Calculations on MnGe (P213) (spins tetrahedral) with AM05 yield a net magnetization of 0.00 μB/atom. As measured, MnGe (B20, P213) has a saturation moment per atom of 0.95 μB (in a saturating field, 5 K, approximate; field-induced technical saturation above about 13 T, helimagnet, magnetization curves).

Calculations on Sr2Co3Sb4 (P-4m2, No. 115) with WC (remark: doubtful) yield a net magnetization of 0.23 μB/atom.

With PBEsol, we obtain for FeIrAs (P-62m, No. 189) (constrained to the FeCoAs lattice) a net magnetization of 0.69 μB/atom.

With r2SCAN, we obtain for NaTbTe2 (R-3m, No. 166) a net magnetization of 1.50 μB/atom.

With PBEsol, we obtain for U2Rh2In (P4/mbm, No. 127) a net magnetization of 0.54 μB/atom.

Calculations on FeNiF6 (R-3, No. 148) (under 2 GPa pressure) with PBEsol yield a net magnetization of 0.75 μB/atom.

Calculations on MnZn (P4/mmm) with TPSS yield a net magnetization of 1.44 μB/atom.

Calculations on MnHg3Se4 (P-43m, No. 215) (AFM, alternating (001) planes) with WC yield a net magnetization of 0.00 μB/atom.

With HSE06, we obtain for ordered MnClBr0.5I0.5 (Cm, No. 8) (spin spiral with a rotation angle of 120°) a net magnetization of 0.00 μB/atom.

With MS-B86bl, we obtain for Fe3Ni5 (R-3m, No. 166) (under 2.5 GPa pressure) a net magnetization of 1.40 μB/atom.

Calculations on Co3Ir2Si5 (P4/mmm, No. 123) with LDA yield a net magnetization of 0.06 μB/atom.

With rev-vdW-DF2, we obtain for NdS3 (Cmcm) a net magnetization of 0.72 μB/atom.

Calculations on Ca2RuTaO6 (C2/m, No. 12) with MS-PBEl yield a net magnetization of 0.10 μB/atom.

Calculations on CoNiCu5 (Cm, No. 8) with r2SCAN yield a net magnetization of 0.26 μB/atom.

With TASK, we obtain for GdSBr (P4/nmm, No. 129) a net magnetization of 2.33 μB/atom.

Calculations on CrPd8 (I4/mmm, No. 139) (AFM, alternating (110) planes) with HSE06 yield a net magnetization of 0.00 μB/atom.

Calculations on TiMn2Pt (P4/mmm, No. 123) (↑↑↓↓ spin order) with MS-PBEl yield a net magnetization of 0.00 μB/atom.

With PBEsol, we obtain for GdCuSi (P63/mmc, No. 194) (-4.5% (10-10) biaxial strain) a net magnetization of 2.35 μB/atom. Measurements on unstrained GdCuSi (AlB2 type, P6/mmm) find a saturation moment per atom of 2.3 μB.

With HSE06, we obtain for FeCo3Pt4Ni6 (Pm, No. 6) (remark: doubtful: the cell isn't fully relaxed) a net magnetization of 1.17 μB/atom.

With OFR2, we obtain for Mn3Fe3Pd2Ni4 (P2/m) a net magnetization of 1.88 μB/atom.

Calculations on CrMn2Co (Fm-3m) with MS-PBEl (remark: doubtful) yield a net magnetization of 1.25 μB/atom.

Calculations on hcp Co (-2.4% axial strain in the [1-100] direction) with HSE06 yield a net magnetization of 1.85 μB/atom. Experiment gives unstrained Co (P63/mmc) a saturation moment per atom of 1.72 μB (single crystal, Magnetization curves down to 2.4 K).

With rev-vdW-DF2, we obtain for SnTaVS6 (P312, No. 149) a net magnetization of 0.11 μB/atom.

With PBEsol, we obtain for NaCrHfTe4 (Cm, No. 8) a net magnetization of 0.43 μB/atom.

Calculations on Co6VSi4 (P-6m2, No. 187) (constrained to the Co6ZrSi4 lattice) with r2SCAN yield a net magnetization of 0.32 μB/atom.

With r2SCAN, we obtain for Mn3FeAl4 (P4/mmm, No. 123) a net magnetization of 0.97 μB/atom.

Calculations on CrMnPt6 (P4/mmm, No. 123) (+2% biaxial strain in (110), no Poisson relaxation) with PBEsol yield a net magnetization of 0.85 μB/atom.

With rVV10, we obtain for USn (Pm-3m, No. 221) a net magnetization of 1.67 μB/atom.

Calculations on CoNiCu3 (Imm2, No. 44) (+1.8% [001]/[010] shear strain) with r2SCAN yield a net magnetization of 0.43 μB/atom.

With PBEsol, we obtain for TaMnRh6 (P4/mmm, No. 123) a net magnetization of 0.36 μB/atom.

With TM, we obtain for FeNi4In5 (P4/mmm, No. 123) (remark: doubtful) a net magnetization of 0.22 μB/atom.

Calculations on Eu4MgZn3Ge4 (Imm2) with r2SCAN yield a net magnetization of 2.34 μB/atom.